Computed values

Q: What does DFT (PBEsol) give for potassium sodium selenide (KNaSe) (F-43m, cubic)?
A: The volume is 31.7 Å³ per atom.
Measurements on KNaSe (Pnma) find a volume of 28.00 Å³/atom (diffraction).

Q: What does HSE06 hybrid DFT give for Al4N3P (Pmm2, orthorhombic)?
A: The lowest optical phonon at the zone centre (negative if imaginary) is 174.2 cm⁻¹.

Q: What does DFT (PBEsol) give for HfZrGa intermetallic (P63/mmc, hexagonal)?
A: The resistivity times mean free path, ρλ (in the basal plane) is 14.78 10⁻¹⁶ Ω m², the resistivity times mean free path, ρλ (along c) is 6.441 10⁻¹⁶ Ω m², the Poisson's ratio (Hill average) is 0.284, the longitudinal speed of sound in a polycrystal is 4.530 km/s, the transverse speed of sound in a polycrystal is 2.488 km/s and the elastic Debye temperature is 309.4 K.

Q: What does DFT-LDA give for ZrRhPdAg intermetallic (Pmmm, orthorhombic) (remark: doubtful: it includes the strain energy of another functional's geometry)?
A: The formation energy is -0.60 eV per atom.